DFT results

Within DFT (LDA), ordered In0.6Sc0.4N (C2/m, #12) (+1% [001] uniaxial strain) is found to have a computed direct band gap of 1.596 eV.
MgSe3Si (C2/c, #15) was studied in hybrid DFT (HSE06), where its computed direct band gap equals 2.481 eV.
AgF2H (R-3m, #166) ((0001) plane strained biaxially by +1%) was studied in rSCAN, where its computed direct band gap equals 1.894 eV.
Within DFT (PBEsol), rhombohedral In2O3 (+6.75% shear deformation between [1-100] and [11-20]) is found to have a computed direct band gap of 1.044 eV. When unstrained In2O3 (Ia-3) is measured, the band gap is 2.6 eV.
Ba3GeO5 (P-43m, #215) was studied in GW (G0W0@HSE06), where its computed direct band gap equals 4.397 eV.
Within PBEsol+D3, InS (Pnnm, #58) ([100] axis strained by +3%, remaining dimensions unchanged) is found to have a computed direct band gap of 1.759 eV. In experiments on unstrained InS (orthorhombic, Pnnm), the smallest direct gap is 2.58 eV (single crystal, 10 K, optical absorption).
BePb5S3Se3 (P3m1, #156) (same cell size and shape as Hg5BeS3Se3) was studied in hybrid DFT (HSE06), where its computed direct band gap equals 0.978 eV.
Al3GaIn3N7 (R3m, #160) was studied in DFT (r2SCAN), where its computed direct band gap equals 0.873 eV.
Within GW (G0W0@r2SCAN), Cd4HfO8Si (P2/m, #10) is found to have a computed direct band gap of 2.652 eV.
Within DFT (r2SCAN), Al7PSb6 (I-4m2, #119) (+0.5% [100] uniaxial strain) is found to have a computed direct band gap of 1.132 eV.
Pb3SnS4 (C2/c) (-1% uniaxial strain along [001]) was studied in hybrid DFT (HSE06), where its computed direct band gap equals 0.422 eV, its E(ε) − E(0) equals 0.563 meV atom⁻¹ and its σ_uniaxial (tensile > 0) equals -0.694 GPa.
Within GW (G0W0@r2SCAN), ordered In0.25Sc0.75N (R3m, #160) ((0001) plane strained biaxially by +3.6%) is found to have a computed direct band gap of 2.532 eV.
Bi2O6W (C2/m, #12) (-4.5% [010] uniaxial strain) was studied in B1WC, where its computed direct band gap equals 3.283 eV.
Hf2SnS5Se (P3m1) (+3% biaxial strain in the (0001) plane) was studied in r2SCANh, where its computed direct band gap equals 2.358 eV.
NaO2Y (P6_3/mmc, #194) (under 10 GPa pressure) was studied in hybrid DFT (HSE06), where its computed direct band gap equals 6.087 eV.
Within r2SCAN0, Cd3PbSeTe3 (P3m1, #156) (same cell size and shape as Cd3HgSeTe3) is found to have a computed direct band gap of 2.440 eV.
Be2S5Zn3 (R3m, #160) (same cell size and shape as Be2Zn3Se5) was studied in hybrid DFT (HSE06), where its computed direct band gap equals 3.267 eV.
Ge2O6SrZn (R-3, #148) was studied in hybrid DFT (HSE06), where its computed direct band gap equals 5.029 eV, its hole effective mass (harmonic mean over directions) equals 1.997 mₑ, its shear modulus (VRH average) equals 56.39 GPa, its isotropic Young's modulus in the Voigt–Reuss–Hill (VRH) scheme equals 145.8 GPa, its C11 equals 284.3 GPa and its C12 equals 100.0 GPa.
Cr2GaNaO8 (C2/m, #12) was studied in B3PW91, where its computed direct band gap equals 4.043 eV.
Within hybrid DFT (HSE06), beta-GaN (-0.8% [110] uniaxial strain) is found to have a computed direct band gap of 3.048 eV, a hole effective mass (harmonic mean over directions) of 0.410 mₑ, an E(ε) − E(0) of 0.720 meV atom⁻¹ and a σ_uniaxial (tensile > 0) of -2.452 GPa. When unstrained GaN (cubic, F-43m) is measured, the band gap is 3.3 eV. When unstrained GaN (wurtzite, P63mc) is measured, the hole mass is 0.8 m_e.
B3InN4 (Amm2, #38) ((010) plane strained biaxially by +0.75%) was studied in mTASK, where its computed direct band gap equals 1.639 eV.
Within M06-HF, HgPb3SSe3 (Pm, #6) is found to have a computed direct band gap of 6.304 eV and a 50th-percentile optical transition energy of 9.086 eV.
BeHg3Te4 (R3m, #160) was studied in hybrid DFT (HSE06), where its computed direct band gap equals 0.466 eV.
CaO3Ti (P4/mbm, #127) was studied in TASK, where its computed direct band gap equals 3.059 eV. As measured, CaO3Ti (orthorhombic perovskite, Pnma) has a smallest direct gap of 3.5 eV (Gamma-Gamma, approximate).